LDA run on B2PSb (R3m), at 8 GPa finished: volume = 13.5 Å³ per atom
PBEsol run on CaBrCl (calcium bromide chloride) (P2/m), (001) plane strained biaxially by +2.4% finished: volume = 30.2 Å³ per atom
LAK run on HfN (P63/mmc) finished: volume = 11.8 Å³ per atom [experimental value: HfN (Fm-3m): volume = 11.53 Å³/atom (diffraction)]
PET-MAD-S 1.6 (machine-learned potential) run on wurtzite aluminum nitride (P63mc) finished: volume = 10.4 Å³ per atom [experimental value: volume = 10.43 Å³/atom (diffraction)]